anti-K2NiF4-type Ba<sub>4</sub>Sb<sub>2</sub>O
functional: r2SCAN+rVV10
volume per atom: 35.9 Å3/atom
experiment: volume = 33.55 Å³/atom (diffraction)

half-Heusler MnNiAs
functional: PBE
net magnetization: 1.33 μ_B/atom

Mn<sub>3</sub>Ni<sub>4</sub>Ga (space group P4/mmm)
functional: r2SCAN
lattice mismatch strain on Si(001) (best symmetry-preserving match): 3.7 %
MCIA on the silicon (001) substrate for mismatch up to 2%: 148 Å²
epitaxial strain on Si(001) (best simple symmetry-preserving lattice match): 3.7 %
in-plane strain for the best simple epitaxial match to the silicon (001) substrate: 3.7 %

LiCl (space group P63mc)
functional: r2SCAN
heat of formation: -2.07 eV/atom
experiment: LiCl (Fm-3m): formation enthalpy = -408.5 kJ/mol (compiled standard enthalpy)

HfRe (space group Pm-3m)
functional: r2SCAN
volume per atom: 17.4 Å3/atom

ThMn<sub>2</sub>Si<sub>2</sub> (space group I4/mmm)
functional: r2SCAN
heat of formation: -0.64 eV/atom

NdMnSiF (space group P4/nmm)
functional: r2SCAN
lattice mismatch strain on Fe(001) (best symmetry-preserving match): 2.0 %
MCIA on the iron (001) substrate for mismatch up to 2%: 140 Å²
epitaxial strain on Fe(001) (best simple symmetry-preserving lattice match): 2.0 %
in-plane strain for the best simple epitaxial match to the iron (001) substrate: 2.0 %

Sr<sub>2</sub>FeZn<sub>3</sub>As<sub>4</sub> (space group P3m1)
functional: r2SCAN
heat of formation: -0.72 eV/atom

SrFe<sub>2</sub>As<sub>2</sub> (space group I4/mmm)
functional: r2SCAN
volume per atom: 20.0 Å3/atom
experiment: volume = 19.04 Å³/atom (diffraction)

BaMgGeO<sub>4</sub> (space group I-4)
functional: HSE06
theoretical minimum vertical gap between the valence and conduction bands: 5.64 eV

SrSiO<sub>3</sub> (space group I-4)
functional: r2SCAN
crystal density: 3.60 g/cc
crystal binding energy relative to isolated atoms: 6.09 eV/atom
experiment: SrSiO3 (hexagonal SrSiO3): density = 3.65 g/cm³ (single crystal)

CrVO<sub>3</sub> (space group R3c)
functional: r2SCAN+U
crystal density: 5.05 g/cc
signed distance to the hull of all other phases (positive above): 3 meV atom⁻¹

MgMnSi (space group P4/nmm)
functional: r2SCAN
heat of formation: -0.25 eV/atom

CsCaBi (space group P4/nmm)
functional: r2SCAN
heat of formation: -0.93 eV/atom

Sc<sub>2</sub>CBr (space group P6<sub>3</sub>/mmc)
functional: r2SCAN
energy released upon reaction with solid Mg: 0.00 eV/atom

CaCoN (space group P4<sub>2</sub>/mmc)
functional: r2SCAN
net magnetization: 0.00 μ_B/atom

Mn<sub>2</sub>Ni<sub>3</sub>Ge (space group P4/mmm)
functional: r2SCAN
heat of formation: -0.27 eV/atom

NdCr2AsO (space group I41/amd)
functional: r2SCAN
lattice mismatch strain on Fe(001) (best symmetry-preserving match): 2.5 %
MCIA on the iron (001) substrate for mismatch up to 2%: 139 Å²
epitaxial strain on Fe(001) (best simple symmetry-preserving lattice match): 2.5 %
in-plane strain for the best simple epitaxial match to the iron (001) substrate: 2.5 %

Fe<sub>3</sub>AlO<sub>6</sub> (space group R32)
functional: PBE+U
theoretical E<sub>gap</sub>: 1.87 eV

AlBO<sub>3</sub> (space group P2<sub>1</sub>3)
functional: r2SCAN
volume per atom: 8.2 Å3/atom
experiment: AlBO3 (R-3c): volume = 7.91 Å³/atom (diffraction)

LiF (space group P6<sub>3</sub>/mmc), partner: Li(001)
functional: PET-OMAD, on a structure that it relaxed and DFT didn't
adhesion work with the lithium (001) surface predicted by a machine-learned interatomic potential on its own optimized geometry, without DFT optimization: 0.82 J/m2
wetting ratio with Li(001) from a machine-learned potential (structure relaxed with that potential, not with DFT): 0.99
interface energy with Li(001) from a machine-learned potential (structure relaxed with that potential, not DFT): 0.27 J/m2

HfRh (space group Pm-3m)
functional: PBEsol
shear elastic modulus: 22 GPa
Young's modulus: 64 GPa

BaLaFe<sub>2</sub>O<sub>5</sub> (space group P4/mmm)
functional: r2SCAN
maximum local magnetic moment: 3.57 μ_B
magnetisation μ<sub>0M</sub>: 0.00 T
energy advantage of parallel spin alignment over the best alternative arrangement: -182 meV per magnetic atom

CuAl2-type FeSn<sub>2</sub>
functional: PBE
crystal density: 8.48 g/cc
signed distance to the hull of all other phases (positive above): 14 meV atom⁻¹
crystal binding energy relative to isolated atoms: 3.74 eV/atom
density of states at the Fermi energy: 0.28 per eV per atom

HfOs (space group Pm-3m)
functional: r2SCAN
net magnetization: 0.00 μ_B/atom

MgCu2-type ScNi<sub>2</sub>, partner: Ru(0001)
functional: r2SCAN
r2SCAN work of adhesion to Ru(0001): 3.79 J/m2

ScNi4Al (space group P-6m2)
functional: r2SCAN
net magnetization: 0.00 μ_B/atom

HfVOs<sub>2</sub>P<sub>2</sub> (space group P-62m)
functional: r2SCAN
volume per atom: 14.2 Å3/atom

rhombohedral LaFeO<sub>3</sub>
functional: r2SCAN
epitaxial strain on Ni(111) (best simple symmetry-preserving lattice match): 11.9 %

Heusler Ni2MnSb (space group Fm-3m)
functional: PBE
crystal density: 8.76 g/cc
signed distance to the hull of all other phases (positive above): 115 meV atom⁻¹
crystal binding energy relative to isolated atoms: 4.12 eV/atom
density of states at the Fermi energy: 0.59 per eV per atom

CuMn<sub>2</sub>O<sub>4</sub> (space group I4<sub>1</sub>/amd)
functional: r2SCAN
volume per atom: 10.2 Å3/atom
experiment: CuMn2O4 (Fd-3m): volume = 10.25 Å³/atom (diffraction)

YHSe (space group P4/nmm)
functional: HSE06
theoretical E<sub>gap</sub>: 0.78 eV